Calculations on hexagonal YAlO3 [P63/mmc] with vdW-DF3-opt2 yield a calculated energy gap of 3.65 eV. Calculations on 3R-ZrCl2 [R3m] with r2SCAN0 yield a calculated energy gap of 2.20 eV. With r2SCANh, we obtain for 1T-germanium(II) iodide a calculated energy gap of 2.73 eV. Experimentally, it has a band gap of 2.59 eV (optical measurement). Calculations on pyrite-type nickel disulphide with HSE06+D3 (remark: D3 may have made this false) yield a calculated energy gap of 2.20 eV. As measured, it has a band gap of 0.3 eV (pyrite). Calculations on phenacite-type dilithium tungstate with r2SCAN+rVV10 yield a calculated energy gap of 5.61 eV. Experiment gives it an optical gap of 3.5 eV (indirect allowed Tauc fit, UV-Vis Kubelka-Munk Tauc plot). With PBE0, we obtain for orthorhombic ZnSiN2 [Pna21] (on the r2SCAN structure) a calculated energy gap of 5.59 eV. Calculations on BaIn2O4 [P21/c, #14] (single point on the r2SCAN geometry) with DD-RSH-CAM with spin-orbit coupling yield a calculated energy gap of 3.75 eV. Experiment gives it a band gap of 2.8 eV (monoclinic, powder, diffuse reflectance). With r2SCAN0, we obtain for europium(III) tungstate [C2/c, #15] a calculated energy gap of 4.79 eV. With HSE06, we obtain for Cs4Ge(P2Se6)2 [Pca21, #29] (remark: it relaxed far from the starting structure) a calculated energy gap of 2.50 eV. Experimentally, Cs4Ge(P2Se6)2 (orthorhombic) has a band gap of 2.0 eV. Calculations on SnP2S6 [R3] with optB88-vdW yield a calculated energy gap of 1.01 eV. As measured, it has a band gap of 2.3 eV (layered rhombohedral R3, single crystal, UV-Vis-NIR transmission). With HSE06+D3, we obtain for pseudobrookite magnesium dititanate a calculated energy gap of 4.58 eV. As measured, it has a band gap of 3.4 eV (pseudobrookite). With HSE06, we obtain for dodecacalcium hepta-aluminate [I-4, #82] (single point on the r2SCAN geometry) a calculated energy gap of 3.17 eV. Experimentally, Ca12Al14O33 (C12A7, I-43d) has a band gap of 7.0 eV. Calculations on B1 strontium monosulfide (at the r2SCAN+rVV10 geometry) with evGW0 yield a calculated energy gap of 4.60 eV. Experiment gives it a band gap of 4.1 eV (298 K). Calculations on delta-vanadium(III) nitride with r2SCANh yield a calculated energy gap of 0.91 eV. As measured, it has a band gap of 0 eV (NaCl type, a metal, no gap). Calculations on SrSn2Se4 [Fdd2, #43] (at the r2SCAN+rVV10 geometry) with LC-ωPBE (remark: it relaxed far from the starting structure) yield a calculated energy gap of 6.10 eV. Calculations on ZrSiO4 [I41/amd] with MS2 yield a calculated energy gap of 5.03 eV. When it is measured, the band gap is 7.1 eV (estimate from synchrotron-excited luminescence spectra). With BLYP, we obtain for chalcopyrite CdSiAs2 [I-42d] a calculated energy gap of 0.00 eV. In the lab, CdSiAs2 (I-42d) shows a band gap of 1.55 eV (chalcopyrite, 298 K, direct). With r2SCAN0, we obtain for indium sesquitelluride [Imm2, #44] (at the r2SCAN+rVV10 geometry) a calculated energy gap of 1.78 eV. As measured, In2Te3 (α, F-43m) has a band gap of 1.1 eV (298 K). Calculations on indium mononitride with RPBE yield a calculated energy gap of 0.00 eV. In the lab, it shows a band gap of 0.7 eV (approximate). With LC-ωPBE, we obtain for tetragonal calcium wolframate (single point on the r2SCAN geometry) a calculated energy gap of 11.39 eV. Calculations on Tl6SI4 [P4/mnc, #128] with RPBE (remark: it relaxed far from the starting structure) yield a calculated energy gap of 2.24 eV. As measured, Tl6SI4 (P4/mnc) has a band gap of 2.04 eV (direct). Calculations on calcium pyrotantalate [C2, #5] with r2SCAN, corrected for spin-orbit coupling yield a calculated energy gap of 3.70 eV. With PBE0, we obtain for Bi3O4Cl [C2/c, #15] (single point on the r2SCAN geometry) a calculated energy gap of 4.30 eV. When it is measured, the optical gap is 2.79 eV (at an unstated temperature, on a powder). With HSE06+D3, we obtain for tetragonal thallium monosulfide [I4/mcm, #140] a calculated energy gap of 1.05 eV. Experiment gives it a band gap of 1.1 eV (single crystal).